{"formula": "SnSrS2", "sg": "P2_1/c", "case": "electron carriers", "xc": "r2SCAN + spin-orbit coupling", "maximum PF/τ at 300 K [×10¹⁰ W/(m K² s)]": 9.2, "maximum PF/τ at 600 K [×10¹⁰ W/(m K² s)]": 26, "maximum PF/τ at 900 K [×10¹⁰ W/(m K² s)]": 45}
{"formula": "θ-Al2Cu", "experiment": "bulk modulus = 117 GPa (powder, equation of state fit)", "xc": "r²SCAN", "dω/dP of the highest-frequency phonon [cm-1/GPa]": 5.6, "−d ln ω_max/d ln V": 1.93, "lowest Grüneisen parameter among modes from 50 cm-1 upward": 1.3, "bulk modulus B [GPa]": 114}
{"formula": "ceria (CeO2)", "case": "p-type transport", "xc": "r2SCAN + spin-orbit coupling", "thermoelectric power (TEP) at 600 K with doping of 1e+18 per cubic centimetre [μV/K]": 854, "thermoelectric power (TEP) at 600 K with doping of 1e+19 per cubic centimetre [μV/K]": 655, "thermoelectric power (TEP) at 600 K with doping of 1e+20 per cubic centimetre [μV/K]": 457, "thermoelectric power (TEP) at 600 K with doping of 1e+21 per cubic centimetre [μV/K]": 263}
{"formula": "HfSr2S4", "sg": "Pbam", "case": "electron carriers", "xc": "HSE06 + spin-orbit coupling", "maximum PF/τ at 300 K [×10¹⁰ W/(m K² s)]": 8.0, "maximum PF/τ at 600 K [×10¹⁰ W/(m K² s)]": 22, "maximum PF/τ at 900 K [×10¹⁰ W/(m K² s)]": 35}
{"formula": "CuBaS3", "sg": "P2_1", "case": "at a temperature of 300 K", "xc": "r2SCAN+rVV10", "phonon frequency below which 50% of the heat is carried for a grain size of 100 nm [cm^-1]": 42, "phonon frequency below which 90% of the heat is carried for a grain size of 100 nm [cm^-1]": 88}
{"formula": "MoBa2O5", "sg": "Pna2_1", "xc": "r²SCAN", "spontaneous polarization [μC/cm2]": 25.8, "switching energy barrier ΔE (upper limit) [meV per atom]": 4.2, "polar double-well depth (upper bound) [meV per atom]": 4.2, "ideal polarisation reversal field (upper limit) [MV/cm]": 2.6, "energy of the nonpolar reference structure relative to the polar phase [meV per atom]": 4.2}
{"formula": "Ga2S3", "sg": "Imm2", "case": "p-type transport", "xc": "r2SCAN + spin-orbit coupling", "thermoelectric power (TEP) at 300 K with doping of 1e+18 per cubic centimetre [μV/K]": 577, "thermoelectric power (TEP) at 300 K with doping of 1e+19 per cubic centimetre [μV/K]": 380, "thermoelectric power (TEP) at 300 K with doping of 1e+20 per cubic centimetre [μV/K]": 194, "thermoelectric power (TEP) at 300 K with doping of 1e+21 per cubic centimetre [μV/K]": 64}
{"formula": "PdMnO4", "sg": "C2/m", "xc": "r2SCAN+U+rVV10", "mass-specific isochoric heat capacity at 298 K [kJ/(kg K)]": 0.460}
{"formula": "ZnHgTe2", "sg": "Pmn2_1", "xc": "HSE06 + spin-orbit coupling", "undoped Seebeck coefficient at 600 K [μV/K]": -434, "undoped Seebeck coefficient at 900 K [μV/K]": -307}
{"formula": "As2SeS2", "sg": "P2_1/c", "case": "at a temperature of 300 K", "xc": "r2SCAN+rVV10", "κL along a in a single 100 nm grain [W/(m·K)]": 0.62, "κL ∥ b (within one 100 nm grain) [W/(m·K)]": 1.0, "c-axis lattice thermal conductivity of a single 100 nm grain [W/(m·K)]": 1.7}
{"formula": "Ba2Ag2HfSe5", "sg": "C2/m", "xc": "HSE06 + spin-orbit coupling", "intrinsic carrier concentration at 600 K [cm^-3]": 8.7e+15, "intrinsic carrier concentration at 900 K [cm^-3]": 2.8e+17}
{"formula": "SrPtGeO5", "sg": "C2/c", "case": "holes", "xc": "HSE06 + spin-orbit coupling", "thermoelectric power (TEP) at 300 K with doping of 1e+18 per cubic centimetre [μV/K]": 733, "thermoelectric power (TEP) at 300 K with doping of 1e+19 per cubic centimetre [μV/K]": 535, "thermoelectric power (TEP) at 300 K with doping of 1e+20 per cubic centimetre [μV/K]": 337, "thermoelectric power (TEP) at 300 K with doping of 1e+21 per cubic centimetre [μV/K]": 138}
{"formula": "Mg2TeO5", "sg": "C2/c", "xc": "r²SCAN", "high-frequency relative permittivity": 3.29, "lattice contribution to the static dielectric constant": 6.60, "refractive index (RI)": 1.81, "refractive index anisotropy (Δn)": 0.071, "R (below Eg)": 0.084, "αel [Å³ per formula unit]": 9.17}
{"formula": "Cs2PO3F", "sg": "Pnma", "xc": "r²SCAN", "per-axis rms displacement of Cs atoms from equilibrium at 298 K [Å]": 0.150, "per-axis rms displacement of P atoms from equilibrium at 298 K [Å]": 0.124, "per-axis rms displacement of O atoms from equilibrium at 298 K [Å]": 0.175, "per-axis rms displacement of F atoms from equilibrium at 298 K [Å]": 0.207}
{"formula": "In4Ba3O9", "sg": "R32", "xc": "r²SCAN", "dω/dP of the highest-frequency phonon [cm-1/GPa]": 9.8, "−d ln ω_max/d ln V": 1.75, "lowest Grüneisen parameter among modes from 50 cm-1 upward": 0.7, "bulk modulus B [GPa]": 121}
{"formula": "IrMgBa2O6", "sg": "Fm-3m", "xc": "r2SCAN and HSE06", "wavenumber of the highest-lying longitudinal polar phonon [cm^-1]": 700}